## LaAu2ZnSi [I-4m2], on the lattice of LaAu2ZnAl
MS-B86bl results
calculated band gap Eg: 0.0 eV

## TiMo2NbC4 [Pmm2]
optPBE-vdW results
calculated band gap Eg: 0.0 eV

## Ti2CN [P63/mmc]
HSE06 hybrid DFT results
calculated band gap Eg: 0.0 eV

## Ta4ON [I-4m2], on the lattice of Ta4CN
r2SCAN+rVV10 results
calculated band gap Eg: 0.0 eV

## KGaO2 [I-42d]
DFT (PBEsol) results
calculated band gap Eg: 3.1 eV

## BaZrN2 [I-42d]
RS-DDH results
calculated band gap Eg: 3.3 eV
experiment: BaZrN2 (P4/nmm): band gap = 1.97 eV (polycrystal, optical absorption edge)

## Al4TeSe2S [Pm]
HISS+SOC results
calculated band gap Eg: 2.0 eV

## CsK2Au3Bi2 [R-3m]
DFT (PBEsol) results
calculated band gap Eg: 0.7 eV

## wurtzite GaN, biaxial ε∥ = -1%, (10-10) plane
AM05 results
calculated band gap Eg: 2.0 eV
experiment: unstrained GaN (P63mc): band gap = 3.39 eV (bulk)

## Zr4PdZn [Cmmm]
HSE06 hybrid DFT results
calculated band gap Eg: 0.0 eV

## BaAsO3 [R3m]
RS-DDH results
calculated band gap Eg: 3.8 eV

## In3Ga3Sb4As2 [P3m1]
optB88-vdW results
calculated band gap Eg: 0.0 eV

## CsIF6 [R-3], biaxial ε∥ = +1%, (10-10) plane
evGW0@r2SCAN results
calculated band gap Eg: 7.4 eV

## TlInSeI6 [I-4]
GW (G0W0 from HSE06) results
calculated band gap Eg: 2.2 eV

## Rb2AuBr [P4/mmm]
HSE06 hybrid DFT results
calculated band gap Eg: 1.9 eV

## InAl3Sb3As [P3m1]
r2SCAN+D3(BJ) results
calculated band gap Eg: 0.2 eV

## Ag2Ga2SSe3 [C2]
HSE06 hybrid DFT results
calculated band gap Eg: 1.6 eV

## Ba2SrTi3O9 [P3m1]
OFR2 results
calculated band gap Eg: 2.3 eV

## wurtzite CdO [P63mc]
HSE06 hybrid DFT results
calculated band gap Eg: 1.1 eV
experiment: CdO (Fm-3m): optical gap = 2.5 eV (direct)

## rocksalt CsF [Fm-3m], +0.8% uniaxial deformation along [001]
HSE06@PBE results
calculated band gap Eg: 7.4 eV
experiment: unstrained CsF (rocksalt, Fm-3m): band gap = 9.9 eV

## Al2B3N5 [I-4m2], 5 GPa
vdW-DF-C09 results
calculated band gap Eg: 2.4 eV

## CsRbNa2Ti2O6 [Amm2], +2.4% uniaxial deformation along [100]
PBE0-1/3 results
calculated band gap Eg: 6.9 eV

## HgBe3S2Se2 [Pmm2], +0.8% biaxial strain in the (001) plane
GW (G0W0 from PBE) results
calculated band gap Eg: 2.5 eV

## CuIn3Sb2Te2 [P-4m2], -3% uniaxial deformation along [100]
BEEF-vdW results
calculated band gap Eg: 0.0 eV

## Zn2SiGePAs3 [P1]
DFT-LDA results
calculated band gap Eg: 0.7 eV

## Cd2GeSiAs4 [I-4]
HSE06 hybrid DFT results
calculated band gap Eg: 1.0 eV

## InGa5Sb6 [P3m1]
HSE06 hybrid DFT results
calculated band gap Eg: 0.4 eV

## ZrSnGe2O8 [Imm2]
HSEsol results
calculated band gap Eg: 3.4 eV

## In6AsP3Sb2 [P1]
PBEsol+D3 results
calculated band gap Eg: 0.0 eV

## In4Al2AsPSb4 [C2], at 3 GPa
HSE06 hybrid DFT results
calculated band gap Eg: 0.9 eV

## AlB2N3 [Cmc21], at 4 GPa
HSE06 hybrid DFT results
calculated band gap Eg: 5.8 eV

## SnGe2SiO8 [P-4]
HISS results
calculated band gap Eg: 6.5 eV